triclinic SnCd2Se3S (P1); r²SCAN; atomic volume: 28.2 Å3/atom
monoclinic Al2InNAs2 (Cm); r²SCAN; atomic volume: 19.3 Å3/atom
TiMo2RuN4 (P-3m1); r²SCAN; atomic volume: 9.9 Å3/atom
La2YBiTe2 (C2); PET-OMAD-S (machine-learned potential); atomic volume: 32.0 Å3/atom
K2Mg2AsBi (P4mm); HSE; atomic volume: 30.3 Å3/atom
Au6CuAl2 (Fmmm); PET-OMat-S (machine-learned potential); atomic volume: 16.5 Å3/atom
monoclinic ZrHfAg2Sc2S8 (C2/m); HSE; atomic volume: 22.0 Å3/atom
monoclinic La6GeSe5 (C2/m); PET-OMAD-S (machine-learned potential); atomic volume: 27.8 Å3/atom
monoclinic Sr5N2Se2 (C2/m); r2SCAN+D4; atomic volume: 26.2 Å3/atom
monoclinic TiZrHfTe3Se3 (Cm); r2SCAN+D3(BJ); atomic volume: 27.1 Å3/atom
monoclinic K5H3F2 (C2/m); GGA-PBEsol; atomic volume: 20.1 Å3/atom
monoclinic potassium copper silver antimonide (K4CuAgSb2) (C2/m); SevenNet-l3i5 (machine-learned potential); atomic volume: 34.2 Å3/atom
tetragonal gold oxide (AuO) (I41/a); PET-OMat-S (machine-learned potential); atomic volume: 14.8 Å3/atom
triclinic AuAsTe (P-1); GGA-PBEsol; atomic volume: 24.1 Å3/atom
HfTaTe2Se2 (P2/m); rev-vdW-DF2; atomic volume: 25.7 Å3/atom
PbSbO2Cl (Cmcm); HSE; atomic volume: 19.1 Å3/atom; vs expt.: volume 18.69 Å³/atom (diffraction)
Zr5Fe4Co (P4/mmm); GGA-PBEsol; atomic volume: 15.3 Å3/atom
tetragonal indium titanium zinc nitride (In2TiZnN) (P4/mmm); BEEF-vdW; atomic volume: 19.5 Å3/atom
TaRh8 (I4/mmm); r²SCAN; atomic volume: 14.2 Å3/atom
Mg2ScSn3 (Cmmm); r²SCAN; atomic volume: 22.9 Å3/atom
triclinic ordered PbSe0.25Te0.75 (P-1); DFT-LDA; atomic volume: 30.7 Å3/atom
Zr2GaN (R-3m); PET-OMat-S (machine-learned potential); atomic volume: 16.2 Å3/atom
rhombohedral Ba2SrAg intermetallic (R3m); PET-MAD-S 1.6 (machine-learned potential); atomic volume: 52.3 Å3/atom
tetragonal ordered MgSe0.8Te0.2 (I-4m2); rVV10; atomic volume: 28.3 Å3/atom
monoclinic Pt2HfS3Se3 (Cm); r2SCAN+D3(BJ); atomic volume: 21.5 Å3/atom
Li2SrSnSe4 (I-42m); PET-MAD-S 1.6+D3(BJ) (machine-learned potential); atomic volume: 25.0 Å3/atom
LaLuCr2CSi2 (Cmcm); GGA-PBEsol; atomic volume: 16.4 Å3/atom
tetragonal Ta3MnRu2 intermetallic (P4/mmm); GGA-PBEsol; atomic volume: 15.0 Å3/atom
tetragonal Mn2Au10AlIn intermetallic (I4/mmm); GGA-PBEsol; atomic volume: 17.9 Å3/atom
tetragonal K4SrCd3Bi4 intermetallic (I-42m); GGA-PBEsol; atomic volume: 35.4 Å3/atom
monoclinic Pb3MgS3Se (Cm); r2SCAN+rVV10; atomic volume: 24.8 Å3/atom
Mn2Al3Cd9 (C2); GGA-PBEsol; atomic volume: 18.9 Å3/atom